At the GGA-PBEsol level, the (11-20) Mn4GaC2As surface [P-6m2] (film thickness 5.8 Å) shows a total magnetic moment per atom of 0.98 μB/atom. At the MS0 level, DyPtSb [F-43m] shows a total magnetic moment per atom of 1.64 μB/atom. At the HSE level, cobalt chromate [Cmcm] shows a total magnetic moment per atom of 0.17 μB/atom. At the HSE level, a (100) surface slab of Fe3Ir (~8 Å thick ({0001} of the parent hexagonal lattice)) shows a total magnetic moment per atom of 2.54 μB/atom. According to r²SCAN, Fe11Si [Cmmm] has a total magnetic moment per atom of 2.32 μB/atom. At the HISS level, the (110) surface of Tl2ReCl2Br4 [C2/m] (11.5 Å film) (remark: not the ground state) shows a total magnetic moment per atom of 0.33 μB/atom. At the HSE level, NdRhSi3 [I4mm] shows a total magnetic moment per atom of 0.61 μB/atom. At the MS2 level, Co2FeSi [Pm-3m] shows a total magnetic moment per atom of 1.41 μB/atom. When Co2FeSi (Fm-3m) is measured, the saturation moment per atom is 1.48 μB (1.8 K, SQUID magnetometry). At the GGA-PBEsol level, KGeVCl6 [P312] shows a total magnetic moment per atom of 0.22 μB/atom. According to r²SCAN, Fe2Ti3O8 [C2/m] has a total magnetic moment per atom of 0.62 μB/atom. According to GGA-PBEsol, the (10-10) Ni5Si surface [P-62m] (film thickness 3.7 Å) has a total magnetic moment per atom of 0.35 μB/atom. At the GGA-PBEsol level, Co6Ga4Sn3Ge [C2] (remark: doubtful: it relaxed to a cell whose proportions differ from the given one's by over 8%) shows a total magnetic moment per atom of 0.11 μB/atom. At the r²SCAN level, the (100) Mn3Fe4 surface [C2/m] (film thickness 8.0 Å) shows a total magnetic moment per atom of 3.19 μB/atom. At the GGA-PBEsol level, RbKTlFeO4 [I-4] (remark: not the ground state) shows a total magnetic moment per atom of 0.62 μB/atom. At the WC level, a (10-10) surface slab of Ti2NiAl3 (around 9 Å in thickness, indices relative to the ordered structure's axes) shows a total magnetic moment per atom of 0.20 μB/atom. At the GGA-PBEsol level, a (100) surface slab of Ni2AuZn (thickness t ≈ 8 Å (ordered-cell indices), Cu substitution at the outermost Au sites) shows a total magnetic moment per atom of 0.05 μB/atom. According to r2SCAN+rVV10, Co5Ni2 [C2/m] has a total magnetic moment per atom of 1.51 μB/atom. According to PBEsol+SOC, the (110) ScHfCo2 surface [P4/mmm] (film thickness 4.4 Å) has a total magnetic moment per atom of 0.00 μB/atom. According to DFT-LDA, the (110) surface of MnFeNiGa [F-43m] (4.0 Å film) has a total magnetic moment per atom of 1.59 μB/atom. At the GGA-PBEsol level, the (110) Sc5CoAg4 surface [P4/mmm] (film thickness 6.9 Å) (remark: doubtful) shows a total magnetic moment per atom of 0.00 μB/atom. At the GGA-PBEsol level, the (110) MnIrCoAl surface [F-43m] (film thickness 10.3 Å) shows a total magnetic moment per atom of 1.02 μB/atom. According to TM, U3O8 [P-31m] has a total magnetic moment per atom of 0.18 μB/atom. According to HSE, BaIrPtS2O4 [C2] has a total magnetic moment per atom of 0.33 μB/atom. According to HISS, a 2D sheet of vanadium diselenide [R3m] (number of layers: 1) has a total magnetic moment per atom of 0.33 μB/atom.